First-principles data

Q: What does r2SCAN+D4 give for lutetium manganite (LuMnO3) (No. 185)?
A: The net spin moment is 0.3 μB/atom.

Q: What does revTPSS give for tetragonal dimanganese boride (No. 140)?
A: The cell length a is 5.033 Å and the lattice constant c is 4.134 Å.
In the lab, it shows a = 5.148, c = 4.208 Å (CuAl2 type, X-ray diffraction).

Task: estimate the HSE06 result for KFeO2 (Pbca).
Answer: volume 16 Å3/atom
In experiments on it, the volume is 15.55 Å³/atom (diffraction).

Q: What does HSEsol give for BiO(IO3) (Pca21)?
A: The calculated smallest direct band-gap energy Eg,dir is 3.93 eV.

Task: estimate the HSE06 result for spinel cadmium chromium selenide.
Answer: volume 23 Å3/atom
Experimentally, CdCr2Se4 (Fd-3m) has a volume of 22.12 Å³/atom (diffraction).

Q: What does LDA give for Pt (Fm-3m)?
A: The spin moment per Pt atom is 0.00 μ_B.

Task: estimate the B3LYP result for Fe2SiO4 (Pnma).
Answer: calculated smallest direct band-gap energy Eg,dir 3.22 eV

Task: estimate the G0W0@r2SCAN result for Zn2PN3 (Cmc21) (on the r2SCAN structure).
Answer: calculated smallest direct band-gap energy Eg,dir 5.25 eV